cerium tetraboride (space group No. 127)
functional: r2SCANh
magnetic moment per atom: 0.18 μB/atom

triiron phosphide (space group No. 82)
functional: HSE06+D3
magnetic moment per atom: 2.01 μB/atom
measured: saturation moment per atom = 1.35 μB

ZnCr2O4 (space group Fd-3m)
functional: r2SCAN+U
remark: in its own antiferromagnetic order
magnetic moment per atom: 0.00 μB/atom

AlB2-type uranium diboride
functional: PBE
magnetic moment per atom: 0.00 μB/atom

alpha-cobalt iodide
functional: PBE
remark: in its own antiferromagnetic order
magnetic moment per atom: 0.00 μB/atom

gadolinium orthoferrite (GdFeO3)
functional: vdW-DF3-opt2
remark: in its own antiferromagnetic order
magnetic moment per atom: 0.00 μB/atom
measured: saturation moment per atom = 0.0098 μB (orthoferrite, in a saturating field, weak ferromagnetic moment of canted antiferromagnet)

Mn2Mo3O8 (space group P63mc)
functional: revPBE
magnetic moment per atom: 0.00 μB/atom

GdScS3 (space group No. 62)
functional: PBE
remark: in its own antiferromagnetic order
magnetic moment per atom: 0.00 μB/atom

B2 GdRh
functional: AM05
magnetic moment per atom: 3.51 μB/atom
measured: GdRh (phase not stated): saturation moment per atom = 3.3 μB (4.2 K)

Cu3Au-type CrPt3
functional: PBE+D3
magnetic moment per atom: 0.67 μB/atom
measured: net moment = 0.63 μB/atom (from the magnetisation, on an annealed alloy)

1T-vanadium(II) chloride
functional: rev-vdW-DF2
remark: in its own antiferromagnetic order
magnetic moment per atom: 0.00 μB/atom

cubic perovskite KMnF3 (space group Pm-3m)
functional: rev-vdW-DF2
remark: in its own antiferromagnetic order
magnetic moment per atom: 0.00 μB/atom

vanadium (space group No. 229)
functional: OFR2
magnetic moment per atom: 0.00 μB/atom

cubic CoSe2 (space group Pa-3)
functional: r2SCAN+D4
magnetic moment per atom: 0.33 μB/atom

uranium tetraboride (space group No. 127)
functional: B3LYP
remark: in its own antiferromagnetic order
magnetic moment per atom: 0.00 μB/atom

CeNiC2 (space group No. 38)
functional: r2SCANh
magnetic moment per atom: 0.32 μB/atom

wolframite-type MnMoO4 (space group P2/c)
functional: revPBE
remark: in its own antiferromagnetic order
magnetic moment per atom: 0.00 μB/atom

L21 Ni2ZrAl
functional: HSEsol
magnetic moment per atom: 0.22 μB/atom

barium manganese arsenide (space group No. 139)
functional: PBE
remark: in its own antiferromagnetic order
magnetic moment per atom: 0.00 μB/atom

La4FeSb2S10 (space group No. 57)
functional: PBE+U
remark: in its own antiferromagnetic order
magnetic moment per atom: 0.00 μB/atom

nickel(II) oxide (space group No. 225)
functional: r2SCAN0
remark: in its own antiferromagnetic order
magnetic moment per atom: 0.00 μB/atom

Heusler Ni2TiGa
functional: r2SCAN0
magnetic moment per atom: 0.28 μB/atom

mercury chromium selenide (space group No. 227)
functional: PBEsol
magnetic moment per atom: 0.86 μB/atom
measured: saturation moment per atom = 0.806 μB (spinel)

orthorhombic iron diselenide
functional: MS2
magnetic moment per atom: 0.00 μB/atom